DFT results

According to PBEsol, moncheite (platinum ditelluride) (+1% (0001) biaxial strain) (remark: doubtful) has an average Fermi velocity of 5.398 10⁵ m/s.

At the PBEsol level, CuGa2Ir4Zn in P4/mmm, No. 123 shows a calculated electronic band gap of 0.00 eV.

At the LDA level, Ti2W3Ni in C2 (at 8 GPa) shows a near-Fermi-level density of states (DOS, window half-width ≈ 0.2 eV) of 0.984 states/eV per atom.

According to PBEsol, CoNi4Sr in P-6m2, No. 187 (using the SrPtNi4 cell parameters) has a magnetization M of 0.59 μ_B/atom.

According to PBEsol, Al6As3GaSb4 in R3m, No. 160 (-1.5% (0001) biaxial strain) has a hole effective mass m_h* harmonically averaged over directions of 0.180 m_e, an E_strained − E_unstrained of 4.956 meV/atom and a mean in-plane stress σ_∥ (positive = tensile) of -2.018 GPa.

According to PBEsol, HKSe in Cc, No. 9 (remark: doubtful) has a hole effective mass m_h* harmonically averaged over directions of 2.508 m_e.

According to r2SCAN, melilite-type Ba2CuGe2O7 has a ΔH_f of -2.22 eV/atom.

According to CHGNet 0.3.0+D3(BJ) (machine-learned potential), CO2 (carbon dioxide) in Pbcn, No. 60 (under 4.5 GPa pressure) (remark: without LO-TO splitting) has a top zone-centre optical mode of 2347 1/cm. Experiment gives CO2 (alpha-CO2 (cubic), Pa-3) a highest zone-centre phonon of 2344 cm⁻¹ (film, 65 K, infrared transmission spectroscopy).

According to HSE06+D3, Kr in Fm-3m (+3% biaxial strain in the (111) plane, other dimensions held) has a mean nearest-neighbour distance of 4.295 Å, a shortest Kr–X distance (X in the first shell) of 4.295 Å and a distance from krypton to the furthest atom in its first coordination sphere of 4.380 Å.

At the r2SCAN level, ordered Ge0.875Si0.125 in P-4m2, No. 115 (-1.6% (001) biaxial strain) shows a perpendicular strain ε_⊥ along the (001) normal of 1.147 %.

According to r2SCAN, ZrHfSi in I4/mmm (on the lattice of ZrTiSi) has a near-Fermi-level density of states (DOS, window half-width ≈ 0.2 eV) of 0.512 states/eV per atom, an isotropic shear modulus μ (Hill approximation) of 85.01 GPa, a Young's modulus (Voigt–Reuss–Hill average) of 221.1 GPa, an elastic stiffness c11 of 246.7 GPa, an elastic stiffness c12 of 185.5 GPa and an elastic stiffness c13 of 103.9 GPa.

According to r2SCAN, Sr6AgIn in I4/mmm (+1.5% uniaxial strain along [110]) has an average transverse strain of -0.440 %.